Computed values

crystal & space group & case & theory & remark & result & experimental value \\
\hline
MnTa$_{3}$B$_{4}$ & No. 25 & - & MACE-MPA-0 (machine-learned potential) & - & shear modulus (Hill average) 182.0 GPa; Young's modulus (Hill average) 450.6 GPa; Poisson's ratio (Hill average) 0.238; longitudinal speed of sound in a polycrystal 6.508 km/s; transverse speed of sound in a polycrystal 3.815 km/s; elastic Debye temperature 572.5 K & - \\
ordered W$_{0.5}$Mo$_{0.5}$IrCo$_{2}$ & No. 38 & (001) biaxial strain, ε$_{∥}$ = +1%, ε$_{⊥}$ = 0 & DFT-PBEsol & - & magnetic moment 0.19 μB/atom & - \\
VAu$_{4}$ & No. 12 & ε$_{biax}$ = -2.4% in the (001) plane & DFT (r2SCAN) & - & magnetic moment 0.00 μB/atom & unstrained VAu4 (phase not stated): saturation moment per atom 0.166 μB (4.2 K, at 44 kOe, ordered by annealing under compression) \\
Ni$_{3}$Cu$_{7}$ & No. 12 & - & BEEF-vdW & doubtful: it includes the strain energy of another functional's geometry & formation energy 0.04 eV/atom & - \\
rhombohedral perovskite BiAlO$_{3}$ & - & +1.2% strain applied along the [11$\bar{2}$0] axis & PET-MAD-S 1.6 (machine-learned potential) & - & energy relative to the unstrained cell 0.921 meV/atom; uniaxial stress, positive in tension 2.445 GPa & - \\
C$_{6}$H$_{4}$F$_{4}$Br$_{2}$P$_{2}$ & No. 2 & - & HSE06+D3 & - & lattice constant a 6.038 Å; lattice constant b 6.583 Å; lattice constant c 8.722 Å; density 2.117 g/cm³; mean distance to the nearest neighbour 1.336 Å; shortest distance from C to its first shell of neighbours 1.087 Å & - \\
ordered CsEuP$_{0.5}$As$_{0.5}$ & No. 99 & - & MACE-MPA-0 (machine-learned potential) & - & elastic constant C44 4.94 GPa; Poisson's ratio (Hill average) 0.332; longitudinal speed of sound in a polycrystal 2.509 km/s; transverse speed of sound in a polycrystal 1.259 km/s; elastic Debye temperature 124.5 K & - \\
Li3SbS4 & I4/mmm & at 3 GPa & EV93 & doubtful: the average over energy may be far from the value at the Fermi level itself, and can even change the other way & density of states within about 0.2 eV of the Fermi level 0.463 states/eV per atom & - \\
Ti$_{2}$FeIr$_{2}$CuGa$_{2}$ & No. 115 & (001) biaxial strain, ε$_{∥}$ = -1.5%, ε$_{⊥}$ = 0 & PBEsol+DMFT & - & calculated band gap 0.00 eV & - \\
AgAl & No. 221 & - & PET-MAD-S 1.6 (machine-learned potential) & - & volume 16.6 Å³/atom & AgAl (R-3m): volume 17.18 Å³/atom (diffraction) \\
Ti3Co4 & I4/mmm & - & DFT-PBEsol & - & formation energy -0.16 eV/atom & - \\
Cr3NbTi2N6 & P3m1 & - & TASK & - & density of states within about 0.4 eV of the Fermi level 0.283 states/eV per atom; spin polarisation near the Fermi level -10.63 %; largest spin moment on one atom 2.932 μB & - \\